First-principles data

## hibonite (calcium hexaluminate)
DFT-r2SCAN results
formation energy: -3.3 eV atom⁻¹
lab value: formation enthalpy -10720 kJ/mol (298 K, alkali borate solution calorimetry at 1063 K)

## BeGe2B2O8 (I4_1/acd)
DFT-r2SCAN results
net spin moment: 0.0 μB/atom

## LiCu3TiTe4 (P-43m)
DFT-r2SCAN results
formation energy: -0.5 eV atom⁻¹

## Ba2EuReO6 (Fm-3m)
DFT-r2SCAN results
mass per unit volume: 7.66 g/cm3
decomposition energy ΔEd (compound minus competing phases): -36 meV atom⁻¹
atomization energy per atom: 5.84 eV atom⁻¹
DOS at EF: 0.46 per eV per atom

## Ba3PtZrSe4S2 (Cc), K replacing Ba
r2SCAN, against HSE06's band edges results
defect donor level below the conduction band edge: 2.02 eV
acceptor ionization energy: 0.37 eV
distance of the deepest charge transition level from the closer band edge: 0.37 eV
peak position of the acceptor luminescence band: 1.52 eV
defect capture barrier Eb (classical): 1.58 eV

## (001) InGaAs2 surface (Pmn2_1)
r2SCAN+rVV10 results
surface formation energy: 1.0 J/m²

## Mn3Ni5 (Cmmm)
DFT-r2SCAN results
bulk modulus B0: 168 GPa

## (041) Nd2Ni2In surface (Cmmm), no spin
DFT-r2SCAN results
work function φ: 3.2 eV

## BeAlVO4 (Pnma)
DFT-r2SCAN results
atomic volume: 9 Å3/atom

## Hf9N10 (P-1)
DFT-r2SCAN results
mass per unit volume: 12.67 g/cm3
decomposition energy ΔEd (compound minus competing phases): -2 meV atom⁻¹
atomization energy per atom: 7.44 eV atom⁻¹
DOS at EF: 0.19 per eV per atom

## Cu4InGa11As8S8 (P-4m2)
DFT-r2SCAN results
atomic volume: 21 Å3/atom

## Sr7Sn10As12 (P-1)
r2SCAN+rVV10 results
formation energy: -0.7 eV atom⁻¹

## Ta2Ni5Pd (P4/mmm)
DFT-PBEsol results
bulk modulus B0: 243 GPa

## YMgScO4 (Pnma), K interstitial
a hydrogen-like model (on r2SCAN's band mass) results
remark: a hydrogen-like estimate
defect donor level below the conduction band edge: 0.03 eV
distance of the deepest charge transition level from the closer band edge: 0.03 eV

## VSbO5 (P4_12_12)
r2SCAN+rVV10 results
mass per unit volume: 3.90 g/cm3
decomposition energy ΔEd (compound minus competing phases): -11 meV atom⁻¹
atomization energy per atom: 5.15 eV atom⁻¹

## Zr8C7 (Fm-3m), He interstitial
DFT-r2SCAN results
E_bind (single He interstitial): -2.51 eV
volume change on inserting one He atom: 2.2 Å3
change in total magnetic moment of the cell on adding one He atom: 0.00 μ_B

## BaTi30Mo6N39 (P-31m)
DFT-PBEsol results
net spin moment: 0.0 μB/atom

## Zn2PH2F3 (Pmmn)
DFT-HSE06 results
theoretical band gap: 4.6 eV

## Mn3Pd6Pb (C2/m)
DFT-r2SCAN results
G-modulus: 54 GPa
modulus of elasticity in tension: 143 GPa

## zinc-blende ZnS
DFT-HSE06 results
theoretical minimum direct band gap: 3.43 eV
lab value: band gap 3.8 eV (cubic, single crystal)

## Fe2Ge (P-3m1)
DFT-r2SCAN results
formation energy: 0.0 eV atom⁻¹

## zircon-type hafnium(IV) silicate
DD-r2SCANH with spin-orbit coupling results
theoretical band gap: 8.6 eV
lab value: HfSiO4 (amorphous): band gap 6.0 eV

## Sr2GeAs2TeO12 (C2/m)
DFT-HSE06 results
atomic volume: 13 Å3/atom

## KLiAgSbS4 (P31)
r2SCAN+rVV10 results
mass per unit volume: 3.36 g/cm3
decomposition energy ΔEd (compound minus competing phases): 9 meV atom⁻¹
atomization energy per atom: 3.35 eV atom⁻¹